Simulation summary

formula  symmetry  system  experimental value  functional  remark  result
orthorhombic strontium cadmium antimonide Sr2CdSb2  Cmc2_1  uniaxially strained by +1% along [001]  -  PET-MAD-S 1.6 (machine-learned potential)  without LO-TO splitting  top optical phonon 157 cm-1
hexagonal intermetallic BaAl2Sn3  P6/mmm  -  -  r2SCAN meta-GGA  doubtful  density of states within about 0.2 eV of the Fermi level 0.451 states/eV per atom
monoclinic La3SbBiAs  C2/c  -  -  v2-sregTM  -  density of states within about 0.4 eV of the Fermi level 0.171 states/eV per atom
rhombohedral ordered Cs1.5Li1.5P  R-3m  -  -  DFT (PBEsol)  -  volume 31 Å³/atom
tetragonal magnesium silver aluminum selenide Mg2AgAlSe4  I-42m  -  -  HSE06 hybrid DFT  -  volume 26 Å³/atom
rhombohedral strontium iridium germanide Sr2IrGe  R3m  cell parameters taken from Sr2NiGe  -  OFR2  -  density of states within about 0.2 eV of the Fermi level 0.830 states/eV per atom; mean Fermi velocity 3.920 10⁵ m/s
rhombohedral calcium magnesium bismuth iodide CaMgBiI  R-3m  -  -  r²SCAN+D3(BJ)  -  volume 34 Å³/atom
1T-PdSe2  P-3m1  under 20 GPa  PdSe2 (orthorhombic puckered pentagonal layered, Pbca) at ambient pressure: highest zone-centre phonon = 271.5 cm⁻¹ (300 K, Raman)  BLYP  without LO-TO splitting  top optical phonon 241 cm-1
orthorhombic ordered Mg0.75Cd0.25O  Pmmm  +1.5% axial strain along [100] at fixed cross-section  -  DD-RSH-CAM  -  calculated band gap 4.9 eV
MoO2I2  C2/c  -  -  r²SCAN+rVV10  -  volume 25 Å³/atom
orthorhombic intermetallic SrCaPd2Zn  Imm2  -  -  r2SCAN meta-GGA  -  lattice constant a 4.299 Å; lattice constant b 5.793 Å; lattice constant c 9.079 Å; density 5.963 g/cm³; mean distance to the nearest neighbour 2.804 Å
monoclinic zinc nitride ZnN6  P2_1/c  uniaxially strained by +1.5% along [010]  -  rVV10  -  lowest optical phonon at the zone centre (negative if imaginary) 29.37 cm⁻¹
CsGaAsH  P3m1  -  -  DFT (PBEsol)  doubtful: two programs disagree under PBEsol  hole mass (harmonic mean over directions) 0.887 m_e
trigonal HfAs2O6F2  P-3m1  cell parameters taken from HfP2O6F2  -  RS-DDH  -  calculated band gap 8.0 eV
rhombohedral copper chromium selenide CuCrSe2  R3m  under 10 GPa  -  r2SCAN meta-GGA  -  net moment 0.8 μB/atom
hexagonal lanthanum nickel arsenide LaNiAs  P6_3/mmc  -  -  DFT (PBEsol)  -  density of states within about 0.2 eV of the Fermi level 0.432 states/eV per atom
trigonal Sr3SSe2  P-3m1  uniaxially strained by -0.5% along [1-100]  -  HSE06 hybrid DFT  without LO-TO splitting  top optical phonon 235 cm-1
monoclinic magnesium cadmium hafnium oxide Mg3Cd3HfO8  C2/m  -  -  r²SCAN+D3(BJ)  -  mean electronic relative permittivity 3.936; long-wavelength refractive index (mean over directions) 1.984
trigonal thallium gallium aluminum arsenide TlGa3Al2As6  P3m1  -  -  HISS  -  volume 24 Å³/atom
tetragonal ordered Ta0.6Nb0.4  I4/mmm  -  -  HISS  -  calculated band gap 0.0 eV
tetragonal intermetallic SrMgScPt2  I-4m2  -  -  DFT (PBEsol)  -  lowest optical phonon at the zone centre (negative if imaginary) 88.61 cm⁻¹
tetragonal ordered Cd0.5Hg0.25Zn0.25Te  P-4m2  -  -  DFT (PBEsol)  -  calculated smallest direct gap 0.294 eV
orthorhombic ThTeF2  Pmmn  -  -  MS0  -  calculated smallest direct gap 1.551 eV
orthorhombic intermetallic La2Pt4ZnAg3  C222  +1% (100) biaxial strain  -  DFT (PBEsol)  -  lowest optical phonon at the zone centre (negative if imaginary) 36.67 cm⁻¹